Relaxed structures from a DFT study of Au on Zr's site in Pb2ZrTiO6 (R3m)

They can include metastable forms and reference structures, such as a clean host or a free molecule. Learned potentials proposed many of the starting structures, and made any amorphous part.

A periodic cell (AuO78Pb26Ti13Zr12, charge -3), relaxed in r2SCAN:
130
Lattice="11.4679 -3.3105 4.7477 8.6009 1.6552 -9.4954 2.867 8.2762 9.4954" pbc="T T T"
O 9.919 2.46 -7.644
Ti 8.565 1.644 -6.227
O 10.035 0.836 -5.332
O 12.878 0.813 -5.271
O 7.163 0.856 -5.268
O 8.594 3.332 -5.33
O 15.773 0.851 -5.248
Pb 11.475 3.315 -4.785
Zr 11.438 0.019 -3.866
Zr 17.203 -0.011 -3.858
Zr 8.591 4.955 -3.862
O 15.666 -0.868 -2.858
O 5.647 1.783 -2.887
O 11.527 1.778 -2.908
O 7.029 4.136 -2.882
O 10.125 4.11 -2.866
O 12.808 4.112 -2.928
O 18.705 -0.879 -2.834
O 12.972 -0.817 -2.84
O 17.206 1.736 -2.82
Pb 14.303 1.64 -2.444
Pb 11.422 6.693 -2.437
Pb 8.63 1.708 -2.188
Ti 14.293 -1.641 -1.496
Ti 17.188 3.311 -1.463
Ti 5.672 3.363 -1.502
Ti 11.506 3.372 -1.524
O 8.527 -0.085 -0.639
O 2.769 0.037 -0.602
O 14.344 0.002 -0.551
O 10.19 2.442 -0.641
O 7.061 2.478 -0.643
O 12.975 2.528 -0.627
O 18.652 2.514 -0.556
O 11.514 5.003 -0.567
O 17.178 4.962 -0.56
O 10.024 7.463 -0.566
O 12.87 7.49 -0.56
O 4.293 2.511 -0.516
O 15.789 2.466 -0.524
Pb 11.232 0.173 -0.101
Pb 6.151 0.292 -0.118
Pb 8.491 4.911 -0.052
Pb 17.166 0.018 -0.016
Pb 14.334 4.996 -0.039
Zr 2.899 1.634 0.888
Zr 14.29 1.66 0.873
Zr 11.437 6.628 0.888
O 12.673 0.904 1.824
Au 9.084 2.004 1.84
O 8.109 3.725 1.844
O 10.08 0.277 1.852
O 6.996 0.584 1.93
O 15.783 0.801 1.909
O 2.841 3.417 1.88
O 14.268 3.424 1.868
O 20.081 3.397 1.87
O 9.96 5.68 1.872
O 15.69 5.69 1.856
O 18.68 5.676 1.856
O 13 5.8 1.874
O 7.276 6.048 1.925
O 11.433 8.381 1.892
O 11.691 -1.655 2.017
O 4.319 0.77 1.985
Pb 8.468 -1.408 2.219
Pb 14.266 -1.7 2.307
Pb 5.792 3.278 2.283
Pb 11.581 3.344 2.266
Pb 17.23 3.43 2.286
Pb 8.499 8.266 2.288
Pb 14.403 8.329 2.326
Ti 5.726 0.031 3.239
Ti 14.33 4.991 3.243
Ti 11.479 -0.039 3.276
Ti 8.59 5.032 3.276
Ti 20.06 5.023 3.259
O 11.444 1.674 4.149
O 15.758 4.146 4.148
O 18.607 4.155 4.146
O 12.972 -0.726 4.2
O 5.769 1.697 4.186
O 17.243 1.674 4.239
O 4.27 4.175 4.213
O 9.992 4.181 4.197
O 12.894 4.186 4.195
O 7.121 4.254 4.23
O 14.373 6.636 4.176
O 20.047 6.595 4.234
O 8.629 6.69 4.18
O 10.083 -0.834 4.272
Pb 14.305 1.612 4.739
Pb 5.707 6.63 4.709
Pb 11.427 6.624 4.725
Pb 17.172 6.721 4.697
Pb 8.56 1.609 4.793
Zr 5.739 3.346 5.624
Zr 11.438 3.291 5.599
Zr 17.171 3.361 5.614
Zr 8.583 8.304 5.638
O 12.967 2.438 6.603
O 9.932 2.451 6.64
O 15.67 2.459 6.632
O 11.462 5.042 6.61
O 17.116 5.132 6.589
O 4.355 7.328 6.588
O 10.05 7.327 6.617
O 7.042 7.414 6.615
O 12.794 7.375 6.616
O 7.219 2.428 6.663
O 5.737 5.064 6.669
Pb 11.479 -0.034 7.064
Pb 14.335 4.925 7.07
Pb 8.584 4.986 7.075
Ti 14.331 1.651 8.009
Ti 5.719 6.625 8.005
Ti 11.463 6.576 7.973
O 12.885 0.831 8.922
O 14.297 3.321 8.91
O 7.125 5.774 8.942
O 10.021 5.752 8.941
O 15.767 5.753 8.927
O 18.608 5.771 8.9
O 12.906 5.811 8.96
Pb 11.445 3.289 9.481
Zr 8.586 5.022 10.379
Zr 14.314 5.004 10.392
O 12.808 4.073 11.378
O 8.515 6.612 11.535
Pb 14.332 4.966 14.232

A periodic cell (AuO36Pb12Ti6Zr5, charge -3), relaxed in r2SCAN with forces of up to 0.22 eV/Å left:
60
Lattice="5.7339 -6.621 -4.7477 -2.867 8.2762 -4.7477 5.7339 6.621 4.7477" pbc="T T T"
O 4.139 2.085 -7.566
Ti 2.916 1.611 -6.243
O 5.786 -1.708 -5.324
O 2.76 3.3 -5.341
O 4.242 5.903 -5.269
O 1.383 5.751 -5.228
O 4.145 0.771 -5.105
Pb 5.879 3.269 -5.002
O 7.09 6.077 -4.966
Pb 2.935 -1.61 -4.933
Pb 0.212 3.187 -4.894
Zr 8.622 5.024 -3.973
Zr 5.781 -0.009 -3.938
Zr 2.915 4.992 -3.901
O 7.327 -0.97 -2.958
O 7.097 3.95 -3.015
O 7.205 8.924 -2.952
O 4.355 -1.026 -2.864
O 1.361 3.958 -2.921
O 4.358 4.007 -2.858
Pb 0.135 7.136 -2.87
O 1.63 8.956 -2.92
O 5.779 1.607 -2.753
O 4.292 9.013 -2.769
O 2.807 6.588 -2.693
Pb 5.97 6.703 -2.602
Pb 5.508 -3.171 -2.45
Pb 8.66 1.768 -2.533
O 8.384 6.444 -2.507
Pb 2.964 1.684 -2.329
O 0.34 11.438 -2.173
Ti 2.777 -1.71 -1.554
Ti -0.054 3.41 -1.634
Ti 5.807 3.37 -1.617
Ti 2.931 8.276 -1.58
Ti 8.601 -1.609 -1.448
O 1.288 2.23 -0.807
O 8.612 0.109 -0.665
O 5.83 5.016 -0.659
O 3.073 -0.101 -0.644
O 4.555 2.447 -0.562
O 7.279 2.62 -0.568
O 1.349 7.546 -0.572
O 2.703 10.002 -0.648
O 10.083 2.494 -0.51
O 6.981 7.603 -0.521
O 4.141 7.403 -0.408
O 4.293 12.562 -0.43
Pb 5.4 0.197 -0.298
Pb 0.057 0.237 -0.156
Pb 2.875 5.209 -0.249
Zr 8.559 1.653 0.808
Au 2.238 2.634 0.911
Zr 5.735 6.556 0.864
O 4.26 5.533 1.839
Pb 5.362 2.993 1.924
O 7.34 5.768 1.851
O 5.555 8.284 1.868
O 4.274 10.624 1.909
O 8.691 3.327 1.962

A periodic cell (AuO36Pb12Ti6Zr5, charge -3), relaxed in r2SCAN with forces of up to 0.11 eV/Å left:
60
Lattice="5.7339 -6.621 -4.7477 -2.867 8.2762 -4.7477 5.7339 6.621 4.7477" pbc="T T T"
O 4.094 2.057 -7.63
Ti 2.885 1.652 -6.242
O 2.933 3.318 -5.351
O 5.912 -1.708 -5.281
O 1.448 5.756 -5.205
O 4.358 5.844 -5.15
O 4.453 -4.108 -5.096
O 4.255 0.839 -5.15
O -1.368 5.948 -5.08
Pb 5.655 3.358 -5.001
O 7.17 6.069 -5.01
Zr 8.587 5.026 -3.97
Zr 5.699 -0.026 -3.95
Zr 2.854 5.005 -3.876
O 7.119 3.896 -3.009
Pb 0.027 7.15 -3.02
O 7.292 -1.011 -2.865
O 1.391 3.914 -2.899
O 7.18 8.903 -2.876
O 4.347 -1.015 -2.802
O 4.378 3.965 -2.84
O 1.616 8.944 -2.816
O 4.285 8.989 -2.826
O 5.878 1.547 -2.669
Pb 8.39 1.718 -2.621
O 2.854 6.561 -2.638
Pb 5.847 6.805 -2.553
Pb 5.476 -3.164 -2.496
O 8.401 6.394 -2.445
Pb 2.877 1.643 -2.347
O 0.336 11.433 -2.165
Ti 2.763 -1.702 -1.58
Ti -0.097 3.381 -1.575
Ti 5.754 3.368 -1.617
Ti 2.887 8.286 -1.538
Ti 8.581 -1.593 -1.446
O 1.322 2.201 -0.807
O 3.082 -0.121 -0.555
O 8.633 0.106 -0.629
O 7.354 2.647 -0.579
O 5.947 5.007 -0.64
O 2.866 9.994 -0.613
O 4.602 2.452 -0.495
O 4.322 7.439 -0.502
Pb 8.468 5.062 -0.394
O 1.555 7.481 -0.365
O 7.099 7.584 -0.424
Pb 5.403 0.206 -0.287
Pb 2.751 5.227 -0.252
Pb -0.028 0.233 -0.184
Pb 5.802 9.789 -0.059
Zr 8.552 1.68 0.83
Au 2.238 2.621 0.919
Zr 5.686 6.58 0.883
O 4.249 5.542 1.848
O 7.297 5.779 1.937
O 5.583 8.294 1.906
Pb 5.365 3.011 1.97
O 4.3 10.643 1.969
O 8.669 3.295 2.078

A periodic cell (AuO78Pb26Ti13Zr12, charge +4, atomic moments summing to 0.9 μB), relaxed in r2SCAN:
130
Lattice="11.4679 -3.3105 4.7477 8.6009 1.6552 -9.4954 2.867 8.2762 9.4954" pbc="T T T"
O 9.87 2.588 -7.624
Ti 8.611 1.657 -6.263
O 7.291 0.606 -5.352
O 12.988 0.704 -5.255
O 10.152 1.02 -5.349
O 8.367 3.282 -5.339
Pb 11.48 3.277 -4.916
Zr 11.475 0.032 -3.856
Zr 17.207 0.009 -3.901
Zr 8.545 4.933 -3.87
O 18.604 -1.083 -2.883
O 15.594 -0.732 -2.863
O 9.642 -0.258 -2.862
O 11.76 1.765 -2.857
O 12.614 4.291 -2.86
O 12.84 -1.047 -2.834
O 6.423 1.688 -2.849
O 17.33 1.733 -2.83
O 9.725 3.504 -2.844
Pb 14.421 1.579 -2.471
Pb 11.475 6.739 -2.487
Pb 8.598 1.648 -2.314
Ti 11.605 3.31 -1.562
Ti 5.66 3.405 -1.555
Ti 14.343 -1.66 -1.458
Ti 17.187 3.313 -1.492
O 14.18 0.004 -0.561
O 8.229 0.129 -0.604
O 10.11 2.076 -0.592
O 4.468 2.272 -0.592
O 7.458 2.738 -0.59
O 11.204 4.885 -0.577
O 12.966 7.292 -0.578
O 15.881 -2.298 -0.503
O 2.69 -0.024 -0.533
O 15.856 2.333 -0.511
O 12.962 2.633 -0.515
O 18.701 2.582 -0.542
O 17.071 4.948 -0.52
O 10.094 7.584 -0.526
Pb 17.236 0.049 -0.166
Pb 5.731 0.04 -0.084
Pb 11.442 -0.017 -0.054
Pb 8.639 4.942 -0.07
Pb 14.409 4.953 -0.007
Au 8.601 1.651 0.719
Zr 14.327 1.633 0.907
Zr 2.895 1.656 0.89
Zr 11.461 6.565 0.857
Zr 17.206 6.65 0.91
O 9.865 0.527 1.765
O 7 1.124 1.783
O 8.944 3.302 1.788
O 5.936 -1.517 1.9
O 11.579 -1.543 1.926
O 15.756 0.467 1.882
O 4.325 0.672 1.936
O 12.682 0.922 1.88
O 18.371 0.997 1.879
O 20.257 3.332 1.916
O 3.03 3.403 1.909
O 14.524 3.361 1.929
O 7.194 5.532 1.892
O 12.933 5.609 1.881
O 18.628 5.55 1.88
O 9.894 5.836 1.941
O 15.644 5.865 1.929
O 11.685 8.332 1.86
Pb 14.272 -1.771 2.267
Pb 8.62 -1.569 2.264
Pb 5.812 3.247 2.254
Pb 11.402 3.273 2.259
Pb 17.216 3.437 2.28
Pb 14.241 8.231 2.27
Pb 8.643 8.359 2.264
Ti 5.68 -0.051 3.291
Ti 11.54 -0.014 3.303
Ti 8.586 5.02 3.296
Ti 14.315 4.957 3.291
Ti 20.071 4.979 3.275
O 10.111 -0.902 4.204
O 7.256 -0.658 4.168
O 12.986 -0.671 4.22
O 5.551 1.641 4.219
O 17.026 1.604 4.229
O 11.292 1.676 4.178
O 7.248 3.967 4.189
O 12.985 4.024 4.232
O 18.686 4.032 4.208
O 4.351 4.29 4.24
O 10.086 4.281 4.223
O 15.821 4.27 4.249
O 8.435 6.595 4.237
O 14.122 6.63 4.235
O 19.912 6.607 4.196
Pb 8.626 1.649 4.641
Pb 11.451 6.628 4.579
Pb 5.689 6.642 4.707
Pb 17.197 6.567 4.726
Pb 14.327 1.726 4.75
Zr 5.734 3.301 5.61
Zr 11.454 3.316 5.631
Zr 8.643 8.244 5.627
Zr 17.239 3.292 5.657
O 5.915 5.085 6.611
O 11.75 5.135 6.644
O 9.989 7.133 6.638
O 4.282 7.288 6.633
O 7.144 2.324 6.683
O 12.874 2.285 6.652
O 9.875 2.577 6.658
O 15.594 2.603 6.658
O 17.368 5.043 6.677
O 7.013 7.633 6.671
Pb 11.479 0.018 7.034
Pb 8.495 4.901 7.028
Pb 14.43 4.877 7.017
Ti 11.401 6.511 7.941
Ti 14.347 1.62 8.033
Ti 5.732 6.604 8.022
O 12.978 6.074 8.933
O 12.992 0.645 8.996
O 14.167 3.315 8.952
O 10.147 5.667 8.975
O 15.875 5.663 8.986
O 7.215 5.881 8.954
Pb 2.877 8.235 9.439
Pb 11.45 3.231 9.475
Zr 14.284 4.985 10.359
O 12.735 4.183 11.38
